How well do first-principles methods describe K2CoCl4 (P21/c)?

Volume
- calculated, r2SCAN+U+rVV10: 27.33 Å³/atom
- lab: 28.35 Å³/atom (diffraction)